{"compound": "Ti4Ta4SiGe3", "space_group": "Amm2", "system": "+2.4% biaxial strain in the (100) plane", "method": "r²SCAN-L", "computed energy gap [eV]": 0.0}
{"compound": "Sr4AsBiO", "space_group": "I4mm", "method": "LDA", "E_f [eV atom⁻¹]": -1.8}
{"compound": "Na2Li2Cl3Br", "space_group": "P4/mmm", "method": "r²SCAN+D3(BJ)", "E_f [eV atom⁻¹]": -2.1}
{"compound": "Ni2In3", "space_group": "P-3m1", "system": "+1.6% uniaxial strain along [11-20], other dimensions held", "method": "MACE-MPA-0 (machine-learned potential)", "lowest Γ-point phonon frequency excluding acoustic modes (imaginary reported as negative) [cm^-1]": 90.70}
{"compound": "BaSrAgBi", "space_group": "F-43m", "system": "at 4 GPa", "method": "PET-OMat-S (machine-learned potential)", "mean atomic volume [Å^3/atom]": 32}
{"compound": "gallium(II) sulfide", "space_group": "R3m", "system": "+3% biaxial strain in the (0001) plane, other dimensions held", "lab value": "GaS (3-layer polytype, R3m): band gap 2.53 eV (nanostructure, optical)", "method": "r²SCAN0", "computed energy gap [eV]": 3.0}
{"compound": "Ti2ZnAl3", "space_group": "R-3m", "method": "PET-OMat-S (machine-learned potential)", "C44 [GPa]": 84.05, "Poisson's ratio (Voigt–Reuss–Hill average)": 0.195, "longitudinal acoustic velocity (polycrystalline average) [km s⁻¹]": 7.258, "polycrystalline shear wave velocity [km s⁻¹]": 4.469, "θ_D from the mean sound velocity [K]": 584.8}
{"compound": "CaCu3B2", "space_group": "P6/mmm", "method": "MS-PBEl", "electronic DOS in a window of about ±0.2 eV centered on the Fermi energy [states/eV per atom]": 0.513}